crystal, symmetry, system, functional, result, experiment
Os, P63/mmc, -, LDA, electronic density of states near the Fermi level (within about 0.2 eV) 0.576 states/eV per atom; mean Fermi speed 8.174 10⁵ m/s, -
AlN, F-43m, -1% biaxial strain in the (111) plane, MACE-MPA-0+D3(BJ) (machine-learned potential), mean atomic volume 10 A^3/atom, unstrained AlN (P63mc): volume 10.43 Å³/atom (diffraction)